Crystal, Space group, System, Functional, Remark, Result, experimental value
(11-20) CdZnSSe surface, No. 160, 8.2 Å film, HSE06@PBE, -, CBM depth below vacuum 3.95 eV, -
Ga5AsSb4, No. 119, -, PET-MAD-S 1.6 (machine-learned potential), -, bulk elastic modulus 52 GPa, -
NaBiS2, R-3m, "(11-20) surface, 4.0 Å film", HSE06 hybrid DFT, -, theoretical energy gap 3.09 eV, "NaBiS2 (alloy, Fm-3m): band gap 1.4 eV (nanostructure, optical absorption)"
(0001) InCu3O2 surface, No. 166, 6.5 Å film, MACE-MPA-0 (machine-learned potential), -, specific surface energy 0.09 J/m2, -
CoCuSbAs, P3m1, -, MACE-MPA-0 (machine-learned potential), -, C44 25.02 GPa; νH 0.349; longitudinal sound velocity vl (polycrystalline) 4.295 km/s; S-wave velocity of the polycrystalline material 2.067 km/s; Debye temperature (elastic) 271.6 K, -
Ag3In2BiO6, No. 12, -, r2SCAN meta-GGA, -, atomic volume 15.8 Å3/atom, -
Hf4C3N, No. 221, "O_i^{0} center, 32-atom cell, from the pure elements", DFT-LDA, doubtful: it includes the strain energy of another functional's geometry, formation energy -0.24 eV, -
(11-20) rosiaite-type SrSb2O6 surface, -, 10.7 Å film, GGA-PBE, -, ionization potential (IP) 7.11 eV, -